r²SCAN run on CoNi3Zn2P2 (Pm) finished: average volume per atom = 12 Å³/atom
BEEF-vdW against the same mixture run on Ti3N4 (C2/m, no. 12), compare: mixture finished: BEEF-vdW decomposition energy ΔEd (compound minus competing-phase mixture) = 87 meV atom⁻¹
G0W0 with the Wannier-Mott model (from r²SCAN) run on Na2SrSe2 (P-3m1, no. 164) finished: lowest direct excitonic transition energy from G₀W₀ and the Bethe–Salpeter equation = 4.14 eV
r²SCAN+rVV10 run on Na4SnSe4 (P-42_1c, no. 114) finished: calculated Eg = 2.0 eV [lab value: Na4SnSe4 (tetragonal): band gap = 2.17 eV (single crystal)]
r²SCAN run on TlIn3Te6 (Pm, no. 6) finished: average volume per atom = 51 Å³/atom
BEEF-vdW run on MnSbO2(OH) (Cc, no. 9) finished: calculated minimum direct band gap = 1.73 eV
r²SCAN+U run on CeU2O7 (Imm2, no. 44) finished: magnetic moment = 0.0 Bohr magnetons per atom
HSE06 run on Rb3Lu2InO6 (C2/m, no. 12) finished: calculated Eg = 4.4 eV
r²SCAN run on SrNiPd4Sb3 (Cmc21), no spin finished: calculated Eg = 0.0 eV
PBEsol run on SrRh2Bi2 (P3_221, no. 154) finished: formation energy per atom = -0.3 eV atom⁻¹
r²SCAN run on CuOsF6 (R-3) finished: calculated density = 6.01 g/cm^3, E_compound − E_competing phases = 9 meV atom⁻¹, atomization energy per atom = 4.03 eV atom⁻¹
r²SCAN run on Ti6Ga2Al (P6_3/mmc, no. 194) finished: calculated density = 5.15 g/cm^3, E_compound − E_competing phases = 4 meV atom⁻¹, atomization energy per atom = 4.58 eV atom⁻¹, density of states at the Fermi level = 0.59 per eV per atom
r²SCAN run on Sc2Ni2Sn (P4/mbm, no. 127) finished: G = 44 GPa, Young modulus = 117 GPa
r²SCAN+U+rVV10 run on RbNiCl3 (Pm-3m, no. 221) finished: magnetic moment = 0.0 Bohr magnetons per atom
r²SCAN run on Cs2NaIrO4 (I4/mmm, no. 139) finished: formation energy per atom = -1.3 eV atom⁻¹
HSE06 run on BaRu2O6 (P-31m, no. 162) finished: calculated minimum direct band gap = 2.30 eV, calculated density = 5.42 g/cm^3, E_compound − E_competing phases = -47 meV atom⁻¹
r²SCAN run on Na2AuO (Pnnm, no. 58) finished: average volume per atom = 17 Å³/atom
HSE06 run on ScOF (Pmmn, no. 59) finished: calculated Eg = 6.5 eV
r²SCAN+U+rVV10 fit to orders, Monte Carlo run on KPdCrF6 (F-43m, no. 216) finished: TC from Jij fitted to energies of spin configurations = 163 K
r²SCAN+U run on MnMoO4 (Cmmm, no. 65) finished: magnetic moment = 0.8 Bohr magnetons per atom
r²SCAN run on Pd2SnSb (P-6m2, no. 187) finished: formation energy per atom = -0.5 eV atom⁻¹
HSE06 run on Li2TeO4 (P4_122, no. 91) finished: calculated Eg = 4.4 eV
HSE06 run on SrB4O7 (Pmn2_1, no. 31) finished: calculated Eg = 9.2 eV [lab value: optical gap = 10.33 eV (orthorhombic Pmn21, optical absorption edge)]
r²SCAN run on MnNbF6 (P-1) finished: magnetic moment = 0.0 Bohr magnetons per atom